DFT results

Compound  Space group  System  observed  Functional  Average volume per atom [Å^3/atom]
Ba2HfZrO6  #225  -  -  PET-OMat-S (machine-learned potential)  15.0
TiSiC2  #160  -  -  PBEsol  11.6
RuNi2Sn  #225  -  -  MACE-MPA-0 (machine-learned potential)  13.9
Ag3Bi  #221  -  -  PBE  21.0
Mg2Zn3STe4  #8  -  -  PET-MAD-S 1.6 (machine-learned potential)  28.3
CrSn7Ge2O20  #12  -  -  PBE+U  11.7
cubic antiperovskite Ca3PbO  -  uniaxial [110] strain of -1%  unstrained Ca3PbO (Pm-3m): volume 22.77 Å³/atom (diffraction)  AM05  22.3
ordered Sn0.5Si0.5O2  #3  (010) plane strained biaxially by +0.8%  -  MACE-MPA-0 (machine-learned potential)  14.9
HgZnTe2  R3m  +2.4% biaxial strain in the (11-20) plane  -  MACE-MPA-0 (machine-learned potential)  34.3
ordered Ga0.5Al0.5As  #21  -  -  GFN1-xTB (tight binding)  22.8
NaSi2N3  Cmc21  -  volume 10.59 Å³/atom (293 K, diffraction)  PET-OMAD-S (machine-learned potential)  10.6
WZ InP  -  uniaxial [0001] strain of +4.5%  unstrained InP (F-43m): volume 25.41 Å³/atom (diffraction)  revPBE  28.2
rhombohedral Sb  -  -  volume 29.99 Å³/atom (78 K, diffraction)  PBE  31.5
MnCoTe2S2  #6  (001) plane strained biaxially by +2.4%  -  PET-OMat-S (machine-learned potential)  18.5
LiZnP  #216  uniaxial [001] strain of -0.5%  unstrained LiZnP (F-43m): volume 16.08 Å³/atom (diffraction)  PBEsol  15.1
CdZnSSe  #156  -  -  PBEsol  23.4
ZnS  #156  uniaxial [1-100] strain of +0.8%  unstrained ZnS (P63mc): volume 19.81 Å³/atom (diffraction)  PBEsol  19.3
Hf2Ti3CN4  #12  (100) plane strained biaxially by +3%  -  PET-OMat-S (machine-learned potential)  11.2
CsLiTa2O6  P4/mmm  -  -  PBEsol  12.9
GaN  -  -  volume 11.52 Å³/atom (diffraction)  PBE  11.7
Mn6Ni4Zn3  #217  -  -  PBE  13.3
KFeSe2  #15  (001) plane strained biaxially by -1.5%  -  SevenNet-0 (machine-learned potential)  27.8
BeS2  #66  (001) plane strained biaxially by +4.5%  -  SCAN  21.7
Ba2CeZrO6  P4/mmm  -1.2% uniaxial strain along [110]  -  PBEsol  15.9